Simulation summary

Formula, Symmetry, Case, Theory, Result, measured
Ba2BiAlO6, "P63mc, hexagonal", -, HSE06 hybrid DFT, theoretical smallest valence-to-conduction band separation at the same k-point 1.91 eV; theoretical band gap in the presence of spin-orbit coupling 1.95 eV, -
warwickite-type MgInO(BO3), -, -, HSE06 hybrid DFT, theoretical smallest valence-to-conduction band separation at the same k-point 4.45 eV, -
CuScTiSe2S2, "P4122, tetragonal", -, HSE06 hybrid DFT, theoretical smallest valence-to-conduction band separation at the same k-point 0.56 eV; theoretical band gap in the presence of spin-orbit coupling 0.48 eV, -
Rh2(TeO3)3, "Pnma, orthorhombic", -, HSE06 hybrid DFT, theoretical smallest valence-to-conduction band separation at the same k-point 2.86 eV, -
GaAl4As3P2, "P21, monoclinic", -, HSE06 hybrid DFT, theoretical smallest valence-to-conduction band separation at the same k-point 2.52 eV; ρ 3.52 g/cm^3; E_compound − E_competing phases 16 meV/atom, -
Na2Ba7Si2S7, "P31m, trigonal", -, HSE06 hybrid DFT, theoretical smallest valence-to-conduction band separation at the same k-point 1.97 eV; theoretical band gap in the presence of spin-orbit coupling 1.97 eV, -
ordered Mg0.8Cd0.2O, "C2/m, monoclinic", -, HSE06 hybrid DFT, theoretical smallest valence-to-conduction band separation at the same k-point 4.91 eV, -
Ni2V2O7, P-3, -, HSE06 hybrid DFT, theoretical smallest valence-to-conduction band separation at the same k-point 2.49 eV, -
ordered InAs0.6P0.4, "Cmc21, orthorhombic", -, HSE06 hybrid DFT, theoretical smallest valence-to-conduction band separation at the same k-point 0.80 eV; theoretical band gap in the presence of spin-orbit coupling 0.71 eV, "InAs0.6P0.4 (alloy, F-43m): band gap = 0.79 eV (film, 77 K, photoluminescence)"
ordered Ge0.25Si0.75C, "P63mc, hexagonal", -, HSE06 hybrid DFT, theoretical smallest valence-to-conduction band separation at the same k-point 3.25 eV; theoretical band gap in the presence of spin-orbit coupling 3.20 eV, -
NaBiNiTeO6, R3, -, HSE06 hybrid DFT, theoretical smallest valence-to-conduction band separation at the same k-point 4.00 eV; ρ 7.07 g/cm^3; E_compound − E_competing phases 58 meV/atom, -
Bi2Si3O9, "P63/m, hexagonal", -, HSE06 hybrid DFT, theoretical smallest valence-to-conduction band separation at the same k-point 5.27 eV; theoretical band gap in the presence of spin-orbit coupling 4.97 eV; ρ 5.45 g/cm^3; E_compound − E_competing phases 6 meV/atom, -
MgSn2O5, Cmcm, -, HSE06 hybrid DFT, theoretical smallest valence-to-conduction band separation at the same k-point 3.83 eV; ρ 5.49 g/cm^3; E_compound − E_competing phases 46 meV/atom, -
Na2BeO2, Ibam, -, HSE06 hybrid DFT, theoretical smallest valence-to-conduction band separation at the same k-point 5.75 eV, -
CsHf4O7N, "Cm, monoclinic", -, HSE06 hybrid DFT, theoretical smallest valence-to-conduction band separation at the same k-point 5.10 eV, -
SnIrBr5, "Pnma, orthorhombic", NM calculation, r2SCAN meta-GGA, theoretical smallest valence-to-conduction band separation at the same k-point 1.97 eV, -
Tl3SbTeS2, "Cm, monoclinic", -, HSE06 hybrid DFT, theoretical smallest valence-to-conduction band separation at the same k-point 1.46 eV; theoretical band gap in the presence of spin-orbit coupling 0.89 eV, -
LiSrBiMoO6, "R3, rhombohedral", -, HSE06 hybrid DFT, theoretical smallest valence-to-conduction band separation at the same k-point 3.15 eV; theoretical band gap in the presence of spin-orbit coupling 2.82 eV, -
Be3Al4O9, "P1, triclinic", -, HSE06 hybrid DFT, theoretical smallest valence-to-conduction band separation at the same k-point 6.81 eV; ρ 3.59 g/cm^3; E_compound − E_competing phases 76 meV/atom, -
Sr5Bi2S8, C2/m, -, HSE06+D3, theoretical smallest valence-to-conduction band separation at the same k-point 2.93 eV; theoretical band gap in the presence of spin-orbit coupling 2.18 eV; ρ 4.62 g/cm^3; E_compound − E_competing phases 45 meV/atom, -
Ca2Hg5Cd5O10(OH)2Cl2, P21/m, -, HSE06+D3, theoretical smallest valence-to-conduction band separation at the same k-point 2.85 eV; theoretical band gap in the presence of spin-orbit coupling 2.87 eV; ρ 7.11 g/cm^3; E_compound − E_competing phases 9 meV/atom, -
Tl3CrSe3, P21/m, -, HSE06 hybrid DFT, theoretical smallest valence-to-conduction band separation at the same k-point 0.81 eV, -
TiB4O2N4, "P-1, triclinic", -, HSE06 hybrid DFT, theoretical smallest valence-to-conduction band separation at the same k-point 2.04 eV, -
K4Cu2Te2S, "P-1, triclinic", -, HSE06 hybrid DFT, theoretical smallest valence-to-conduction band separation at the same k-point 1.86 eV, -
GaAl2As2P, Cmc21, -, HSE06 hybrid DFT, theoretical smallest valence-to-conduction band separation at the same k-point 2.37 eV; ρ 3.82 g/cm^3; E_compound − E_competing phases 21 meV/atom, -
La6PtI10, P-1, -, HSE06 hybrid DFT, theoretical smallest valence-to-conduction band separation at the same k-point 0.52 eV, -
CaSnF6, "P-31c, trigonal", -, HSE06 hybrid DFT, theoretical smallest valence-to-conduction band separation at the same k-point 8.07 eV, -
LiTlBaMg(PO4)2(SO4), "P-3, trigonal", -, HSE06 hybrid DFT, theoretical smallest valence-to-conduction band separation at the same k-point 3.58 eV; theoretical band gap in the presence of spin-orbit coupling 3.57 eV, -
CoMn2V3O8, "R-3m, rhombohedral", -, r2SCAN meta-GGA, theoretical smallest valence-to-conduction band separation at the same k-point 0.44 eV, -
PbSnTe2, "P4/m, tetragonal", -, HSE06 hybrid DFT, theoretical smallest valence-to-conduction band separation at the same k-point 0.94 eV, -
HgAl2SnS6, P-4, -, r2SCAN+rVV10, theoretical smallest valence-to-conduction band separation at the same k-point 1.43 eV, -
Pd2(SeO3)(TeO3), "Pm, monoclinic", -, HSE06 hybrid DFT, theoretical smallest valence-to-conduction band separation at the same k-point 2.85 eV, -